Calculated properties

rock-salt ScN(001) surface, 13.6-Å-thick slab by DFT-PBE -> work function Φ 3.56 eV
InAlNSb (P3m1) by DFT-PBEsol -> lowest q = 0 optical phonon frequency ν_opt (minus sign if imaginary) 60.66 cm⁻¹
MgGeNSb (P3m1), neutral Ge vacancy, 36-atom cell by DFT-PBEsol -> largest host-atom relaxation distance 0.396 angstrom
SbAs(11-20) surface (R3m), 18.3-Å-thick slab by DFT-r2SCAN -> calculated band gap Eg 0.00 eV; vs experimental value: bulk SbAs (R3m): band gap = 0 eV (metallic, no gap)
HfSn2(0001) surface (P6_222), 5.1-Å-thick slab by DFT-PBE -> work function Φ 3.96 eV
InGaS2 (P3m1), 2D slab, 4 ML by DFT (LDA) (remark: doubtful) -> electron affinity 5.61 eV
Bi3SbSe3Te3 (Cm), sheet, 1 layer by PBE+D3(BJ) -> cleavage energy Ecl 0.42 J/m2
SiGeO4 (C222_1) by DFT-r2SCAN -> formation enthalpy -2.37 eV/atom
ScInN2 (P3m1), Ge(In) defect (site 1 of 3), 1 of 9 replaced by DFT-PBEsol (remark: doubtful) -> M_tot per cell 0.155 μ_B, max. atomic spin moment ms 0.015 μ_B
Ga2TeS, 2D slab by HSE06@PBE (remark: doubtful) -> electron affinity 4.38 eV
rhombohedral Sb (R-3m) by DFT (LDA) -> electronic density of states near the Fermi level (within about 0.2 eV) 0.068 states/eV per atom
BiTaN2S (P-6m2) by DFT-r2SCAN -> formation enthalpy -0.45 eV/atom
HfSTe (P3m1), Bi(Te) defect, 1 of 9 replaced by PBE+D3(BJ) -> substitution energy 1.36 eV
Y2C, slab model of the (11-20) surface, approximately 7 Å thick, with La on the outermost Y sites by DFT-PBEsol -> average nearest-neighbor distance 2.339 angstrom, vertical height h between the lowest and highest atoms 5.622 angstrom, nearest-neighbour separation between a substitutional atom and the host film 2.354 angstrom
Mg2AlIn (P2/m), Zn(Al) defect, 1 of 8 replaced by DFT-PBEsol -> lattice parameter a 5.138 angstrom, unit-cell parameter b 3.202 angstrom, c-axis lattice parameter 5.479 angstrom, avg. dopant–NN distance (12 neighbors) 3.094 angstrom, volume change per atom -0.345 %
Zr3GeO8 (I-42m), Ta(Zr) defect (4-fold site), 1 of 6 replaced by DFT-PBEsol (remark: doubtful: it includes the strain energy of another functional's geometry) -> substitution energy 3.27 eV
HfZr2Si3O12 (P2) by DFT-r2SCAN -> atomic volume 15.5 Å^3/atom
Pt3Se4Te2(100) surface (C2/m), 6.7-Å-thick slab by DFT-PBEsol (remark: doubtful: it includes the strain energy of another functional's geometry) -> surface energy σ 0.69 J/m2
NaPF6(001) surface (Fm-3m), 7.8-Å-thick slab by PBE0@PBE -> ionisation energy 11.82 eV
Pb5S4Se (C2/m) by PET-MAD-S 1.6 (machine-learned potential) -> atomic volume 27.3 Å^3/atom
BiTeI (P3m1), 2D slab, layer count 1 by PET-OMAD-S+D3(BJ) (machine-learned potential) -> cleavage energy Ecl 0.49 J/m2
In6PN5 (P31m), (10-10) surface, 10.9 Å film by DFT-r2SCAN -> surface energy σ 1.38 J/m2
CrTiZrN3 (Imm2), (010) surface, 6.6 Å film by DFT-PBE -> work function Φ 3.02 eV
TiSiN2O(010) surface (Cc), 11.6-Å-thick slab by DFT (LDA) -> ionisation energy 5.52 eV